Calculated properties

PBE+D3(BJ) gives ZnCl2 [R-3m] a lattice constant a of 3.553 Å, a unit-cell edge length c of 17.42 Å, a crystallographic density D<sub>x</sub> of 3.565 g/cc, a mean nearest-neighbour (NN) spacing of 2.468 Å and a mean interlayer distance of 5.806 Å. Measurements on ZnCl2 (phase not stated) find a density of 2.98 g/cm³.
DFT (PBE) gives monoclinic Mo<sub>6</sub>C<sub>5</sub> [#12] a lattice constant a of 5.362 Å, a cell length b of 9.344 Å, a unit-cell edge length c of 5.319 Å, a crystallographic density D<sub>x</sub> of 8.414 g/cc, a mean nearest-neighbour (NN) spacing of 2.079 Å and a lattice parameter β (conventional cell) of 109.7 degrees.
r2SCAN meta-GGA predicts that O substituting for C in Ti4CN3 [R-3m] (1 in 4) has a lattice constant a of 3.013 Å, a unit-cell edge length c of 29.49 Å, an average of the 6 shortest interatomic distances from the doping site of 2.191 Å and a change in average atomic volume of -0.242 %.
r2SCAN meta-GGA gives trigonal Si<sub>3</sub>GeSn<sub>2</sub> [#156] a lattice constant a of 4.087 Å and a unit-cell edge length c of 10.31 Å.
DFT (PBEsol) gives ilmenite-type LiNbO<sub>3</sub> a lattice constant a of 5.195 Å, a unit-cell edge length c of 14.17 Å, a crystallographic density D<sub>x</sub> of 4.447 g/cc, a mean nearest-neighbour (NN) spacing of 1.937 Å and a shortest interatomic distance of 1.887 Å. In experiments on LiNbO3 (R-3), a = 5.212, c = 14.356 Å (diffraction). In experiments on LiNbO3 (ilmenite, R3c), the density is 4.628 g/cm³ (single crystal).
DFT (PBEsol) predicts that a P atom occupying an As lattice site (P<sub>As</sub>) (5-fold site) in monoclinic TaAs<sub>2</sub> [#12] (with 4.17% phosphorus) has a lattice constant a of 9.316 Å, a cell length b of 3.371 Å, a unit-cell edge length c of 7.745 Å, an average of the 5 shortest interatomic distances from the doping site of 2.656 Å and a change in average atomic volume of -0.461 %.
DFT (PBE) gives a Sn atom occupying a Ga lattice site (Sn<sub>Ga</sub>) (site 3 of 3) in monoclinic Ga<sub>5</sub>AlAs<sub>6</sub> [#8] (with 20% tin) a lattice constant a of 7.200 Å, a cell length b of 12.47 Å, a unit-cell edge length c of 7.219 Å, an average of the 4 shortest interatomic distances from the doping site of 2.696 Å and a change in average atomic volume of 6.502 %.
DFT (PBE) predicts that a Ga atom occupying a Cd lattice site (Ga<sub>Cd</sub>) in trigonal CdNiS<sub>2</sub> [#156] (with 25% gallium) has a lattice constant a of 3.829 Å, a unit-cell edge length c of 6.370 Å, an average of the 4 shortest interatomic distances from the doping site of 2.319 Å and a change in average atomic volume of -3.169 %.
DFT-LDA predicts that orthorhombic TiCoNi<sub>2</sub>Si<sub>2</sub> [#26] has a lattice constant a of 3.468 Å, a cell length b of 6.846 Å, a unit-cell edge length c of 5.884 Å, a crystallographic density D<sub>x</sub> of 6.666 g/cc, a mean nearest-neighbour (NN) spacing of 2.267 Å and a shortest interatomic distance of 2.149 Å.
DFT (PBE) gives Mn substituting for Fe in pyrite FeS2 [Pa-3] (1 in 8) a lattice constant a of 5.420 Å, an average of the 6 shortest interatomic distances from the doping site of 2.281 Å and a change in average atomic volume of 0.871 %.
DFT (PBE) gives monoclinic ordered Hf<sub>0.5</sub>Ti<sub>0.5</sub>O<sub>2</sub> [#8] a lattice constant a of 12.89 Å, a cell length b of 3.901 Å, a unit-cell edge length c of 6.812 Å and a lattice parameter β (conventional cell) of 107.3 degrees.
DFT (PBEsol) predicts that Be substituting for Ga in Al3GaAs4 [P-43m] (1 in 4) has a lattice constant a of 5.644 Å, an average of the 4 shortest interatomic distances from the doping site of 2.276 Å and a change in average atomic volume of -1.730 %.
DFT (PBE) gives orthorhombic TiPtSiGe [#31] a lattice constant a of 3.620 Å, a cell length b of 5.595 Å, a unit-cell edge length c of 6.377 Å, a crystallographic density D<sub>x</sub> of 8.836 g/cc, a mean nearest-neighbour (NN) spacing of 2.567 Å and a shortest interatomic distance of 2.554 Å.
DFT (PBEsol) predicts that a Sb atom occupying a Ge lattice site (Sb<sub>Ge</sub>) (site 3 of 5) in monoclinic ordered Ge<sub>0.3125</sub>Si<sub>0.6875</sub> [#6] (1 out of 10) has a lattice constant a of 6.761 Å, a cell length b of 3.930 Å, a unit-cell edge length c of 12.95 Å, an average of the 4 shortest interatomic distances from the doping site of 2.584 Å and a change in average atomic volume of 1.066 %.
DFT (PBE) gives a C atom occupying a N lattice site (C<sub>N</sub>) (site 2 of 4) in trigonal Sn<sub>3</sub>N<sub>4</sub> [#159] (1 out of 16) a lattice constant a of 9.292 Å, a unit-cell edge length c of 6.568 Å, an average of the 3 shortest interatomic distances from the doping site of 2.122 Å and a change in average atomic volume of 0.715 %.
DFT (PBE) predicts that tetragonal Co<sub>9</sub>S<sub>8</sub> [#139] has a lattice constant a of 6.921 Å and a unit-cell edge length c of 9.788 Å.
DFT (PBE) gives tetragonal Fe<sub>3</sub>Pt<sub>2</sub>Ni<sub>3</sub> [#115] a lattice constant a of 3.695 Å and a unit-cell edge length c of 7.396 Å.
PBE+D3(BJ) gives a Zn atom occupying an In lattice site (Zn<sub>In</sub>) in hexagonal ordered In<sub>0.5</sub>Ga<sub>0.5</sub>Se [#187] (1 out of 8) a lattice constant a of 3.896 Å, a unit-cell edge length c of 16.08 Å, an average of the 4 shortest interatomic distances from the doping site of 2.497 Å and a change in average atomic volume of -2.260 %.
DFT (PBEsol) gives orthorhombic Ba<sub>3</sub>HfTi<sub>2</sub>O<sub>9</sub> [#35] a lattice constant a of 5.683 Å, a cell length b of 17.05 Å and a unit-cell edge length c of 4.133 Å.
DFT (PBEsol) gives Mo3Sb7 [Im-3m] a lattice constant a of 9.542 Å. As measured, Mo3Sb7 (Im-3m) has a = 9.569 Å (cubic Ir3Ge7-type, 300 K, powder X-ray diffraction).
r2SCAN meta-GGA gives a Si atom occupying an As lattice site (Si<sub>As</sub>) (site 4 of 4) in monoclinic ordered InP<sub>0.25</sub>As<sub>0.75</sub> [#8] (with 16.7% silicon) a lattice constant a of 14.75 Å, a cell length b of 8.560 Å, a unit-cell edge length c of 7.427 Å, an average of the 4 shortest interatomic distances from the doping site of 2.580 Å and a change in average atomic volume of -0.388 %.
DFT (PBE) predicts that monoclinic ordered TiGe<sub>0.5</sub>Si<sub>1.5</sub> [#5] has a lattice constant a of 4.875 Å, a cell length b of 8.378 Å, a unit-cell edge length c of 4.954 Å, a crystallographic density D<sub>x</sub> of 4.758 g/cc, a mean nearest-neighbour (NN) spacing of 2.569 Å and a lattice parameter β (conventional cell) of 119.4 degrees.
rev-vdW-DF2 gives I substituting for Te (next to 3 W) in NbWTe4 [P-6m2] (6.25% I) a lattice constant a of 3.599 Å, a unit-cell edge length c of 13.85 Å, an average of the 3 shortest interatomic distances from the doping site of 2.774 Å and a change in average atomic volume of -0.365 %.
DFT (PBE) predicts that tetragonal YScInN<sub>3</sub> [#107] has a lattice constant a of 3.344 Å and a unit-cell edge length c of 14.17 Å.
DFT (PBE) predicts that Cl substituting for O (4-fold site) in hexagonal La2O3 [P-3m1] (1 in 18) has a lattice constant a of 4.017 Å, a unit-cell edge length c of 6.203 Å, an average of the 4 shortest interatomic distances from the doping site of 2.765 Å and a change in average atomic volume of 3.943 %.
DFT (PBEsol) gives a C atom occupying a N lattice site (C<sub>N</sub>) (site 3 of 8) in monoclinic ordered Ge<sub>1.5</sub>Si<sub>1.5</sub>N<sub>4</sub> [#6] (1 out of 16) a lattice constant a of 7.857 Å, a cell length b of 3.014 Å, a unit-cell edge length c of 7.852 Å, an average of the 3 shortest interatomic distances from the doping site of 1.834 Å and a change in average atomic volume of 1.337 %.
r2SCAN meta-GGA gives a Cl atom occupying a Se lattice site (Cl<sub>Se</sub>) (site 5 of 5) in trigonal Cd<sub>4</sub>Hg<sub>2</sub>SSe<sub>5</sub> [#156] (1 out of 15) a lattice constant a of 4.347 Å, a unit-cell edge length c of 21.25 Å, an average of the 4 shortest interatomic distances from the doping site of 2.909 Å and a change in average atomic volume of 1.296 %.
DFT (PBE) predicts that tetragonal TaTe<sub>4</sub> [#124] has a lattice constant a of 6.614 Å, a unit-cell edge length c of 6.911 Å, a crystallographic density D<sub>x</sub> of 7.594 g/cc, a mean nearest-neighbour (NN) spacing of 2.894 Å and a shortest interatomic distance of 2.894 Å. In the lab, TaTe4 (P4/mcc) shows a = 6.51, c = 6.81 Å (powder X-ray diffraction).
DFT (PBEsol) predicts that a Cl atom occupying a P lattice site (Cl<sub>P</sub>) in ThCr2Si2-type LaCo<sub>2</sub>P<sub>2</sub> [#139] (with 10% chlorine) has a lattice constant a of 3.691 Å, a unit-cell edge length c of 11.30 Å, an average of the 4 shortest interatomic distances from the doping site of 2.424 Å and a change in average atomic volume of 0.213 %.
DFT (PBEsol) gives cubic ordered In<sub>0.75</sub>Ga<sub>0.25</sub>P [#215] a lattice constant a of 5.767 Å, a crystallographic density D<sub>x</sub> of 4.658 g/cc, a mean nearest-neighbour (NN) spacing of 2.443 Å and a mean In–neighbor distance (4 nearest neighbors) of 2.536 Å.
r2SCAN meta-GGA gives trigonal Zn<sub>6</sub>Te<sub>5</sub>Se [#157] a lattice constant a of 7.374 Å and a unit-cell edge length c of 7.013 Å.
r2SCAN meta-GGA gives triclinic InGaAlSb<sub>3</sub> [#1] a lattice constant a of 4.429 Å, a cell length b of 7.307 Å and a unit-cell edge length c of 11.74 Å.